Compound  Space group  System  Theory  Remark  top zone-centre optical mode [1/cm]  lab value
C2NbV2  R-3m, rhombohedral  -  PET-OMAD-S (machine-learned potential)  without LO-TO splitting  638  -
NiRh5  P4/mmm, tetragonal  +2% [001] uniaxial strain  DFT (PBEsol)  without LO-TO splitting  246  -
CaPbC4N4S4  C2  -  DFT (PBEsol)  without LO-TO splitting  2036  -
C2InO6Rb  R-3, rhombohedral  -  SevenNet-0 (machine-learned potential)  without LO-TO splitting  1332  -
Al3Ga2N3P2  R3m, rhombohedral  P = 7.5 GPa  SevenNet-0 (machine-learned potential)  doubtful: it relaxed to a cell whose proportions differ from the given one's by over 8%; without LO-TO splitting  726  -
CdGeO4Pb  Pmc2_1, orthorhombic  -0.8% (100) biaxial strain  DFT (r2SCAN)  without LO-TO splitting  543  -
chlorine  Cmce, orthorhombic  P = 4 GPa  HSE06+D3  without LO-TO splitting  550  Cl (Cmce) at ambient pressure: highest zone-centre phonon = 539 cm⁻¹ (Raman spectroscopy)
Ge2In2STe4  P-3m1, trigonal  -  DFT-LDA  without LO-TO splitting  194  -
In3BAs3Sb  Pmm2  -  PET-MAD-S 1.6 (machine-learned potential)  without LO-TO splitting  545  -
trigonal potassium hexahydridosilicate  -  -  DFT (r2SCAN)  without LO-TO splitting  1823  K2SiH6 (Fm-3m): highest zone-centre phonon = 1739 cm⁻¹ (powder, Raman)
AsIn4NPSb  I-4, tetragonal  -  DFT (r2SCAN)  without LO-TO splitting  479  -
Li2TlPO4  I-42m  -  GAM  without LO-TO splitting  953  -
lanthanum fluorosulfide  P-6m2, hexagonal  -  DFT (r2SCAN)  without LO-TO splitting  341  -
AgMgSrZn  R3m, rhombohedral  -  MACE-MPA-0 (machine-learned potential)  without LO-TO splitting  227  -
Ag6Se6Te  R-3m, rhombohedral  -  DFT (PBEsol)  without LO-TO splitting  209  -
WC-type zirconium monosulfide  P-6m2, hexagonal  -2% (10-10) biaxial strain  GFN1-xTB (tight binding)  without LO-TO splitting  232  -
CdCuInS3  Cm, monoclinic  -  SevenNet-l3i5 (machine-learned potential)  without LO-TO splitting  305  -
CdPb2S3  Immm, orthorhombic  +1.5% (001) biaxial strain  DFT (r2SCAN)  without LO-TO splitting  233  -
Cu4MgS3Te2  R3m, rhombohedral  -  DFT (r2SCAN)  without LO-TO splitting  327  -
MgTe3Zn2  Imm2, orthorhombic  -  hybrid DFT (HSE06)  without LO-TO splitting  261  -
Ba2SiS4  Ama2  -  DFT (PBEsol)  without LO-TO splitting  514  -
CaLaPd  I4mm  -  MACE-MPA-0 (machine-learned potential)  without LO-TO splitting  152  -
AlCaRh2Si  I4mm, tetragonal  P = 5 GPa  PET-MAD-S 1.6 (machine-learned potential)  without LO-TO splitting  409  -
O9Sr3Ti2Zr  P-3m1, trigonal  +2.4% (0001) biaxial strain, out-of-plane dimension fixed  DFT (r2SCAN)  without LO-TO splitting  794  -